When Bi3Pb (Cm) is calculated with rSCAN (remark: doubtful), the average electron speed at the Fermi level is 7.860 10⁵ m/s.
We ran optB88-vdW on WSi (Cmmm) (remark: doubtful) and found that its average electron speed at the Fermi level is 7.587 10⁵ m/s.
We ran WC on NiAg3 (P4/mmm) (-0.5% uniaxial strain along [110]) and found that its average electron speed at the Fermi level is 5.423 10⁵ m/s.
We ran DFT-PBEsol on trigonal Ag₂CoAl (P3m1) (at 2.5 GPa) (remark: doubtful) and found that its average electron speed at the Fermi level is 3.835 10⁵ m/s.
We ran DFT (LDA) on orthorhombic PbHfCSn (Pmm2) (on the lattice of PbVCSn) (remark: doubtful) and found that its average electron speed at the Fermi level is 4.726 10⁵ m/s.
When tetragonal FePt₂Ni (P4/mmm) is calculated with vdW-DF-C09 (remark: doubtful), the average electron speed at the Fermi level is 3.170 10⁵ m/s.
We ran r²SCAN+rVV10 on hexagonal ThAl₂ (P6/mmm) (+2.4% uniaxial strain along [0001]) (remark: doubtful) and found that its average electron speed at the Fermi level is 4.688 10⁵ m/s.
When rhombohedral GaInAsN (R3m) is calculated with PW91 (remark: doubtful), the average electron speed at the Fermi level is 3.521 10⁵ m/s.
We ran DFT-PBEsol on tetragonal TeSe₃ (P4/mmm) (-0.8% uniaxial strain along [001]) and found that its average electron speed at the Fermi level is 12.83 10⁵ m/s, its strain energy per atom is 0.934 meV atom⁻¹ and its uniaxial stress σ (positive in tension) is -1.197 GPa.
We ran WC on hexagonal Au₂BiSn (P6̄m2) (remark: doubtful) and found that its average electron speed at the Fermi level is 7.969 10⁵ m/s.
When B2 AlRh (Pm-3m) is calculated with DFT-PBEsol (remark: doubtful), the average electron speed at the Fermi level is 5.151 10⁵ m/s.
We ran DFT-PBE on cubic Co₃Fe (Pm3̄m) (remark: doubtful) and found that its average electron speed at the Fermi level is 3.012 10⁵ m/s.
We ran LAK on hexagonal close-packed Ir (+1% biaxial strain in the (0001) plane) (remark: doubtful) and found that its average electron speed at the Fermi level is 5.018 10⁵ m/s and its strain energy per atom is 4.796 meV atom⁻¹.
Experimentally, unstrained NiFe (alloy, Fm-3m) has an ordered moment of 2.6 μB (for Fe, neutron diffuse scattering). When hexagonal NiFe (P6̄m2) (-1.6% uniaxial strain along [1-100]) is calculated with DFT-PBEsol, the average electron speed at the Fermi level is 3.334 10⁵ m/s, the spin polarization near the Fermi level is -44.35 %, the maximum local spin moment is 2.396 Bohr magnetons, the strain energy per atom is 1.965 meV atom⁻¹ and the uniaxial stress σ (positive in tension) is -3.326 GPa.
We ran DFT-r2SCAN on Zr2Cd (I4/mmm) (remark: doubtful) and found that its average electron speed at the Fermi level is 3.184 10⁵ m/s.
We ran DFT-PBE on ZrCrN2 (P-6m2) and found that its average electron speed at the Fermi level is 1.621 10⁵ m/s.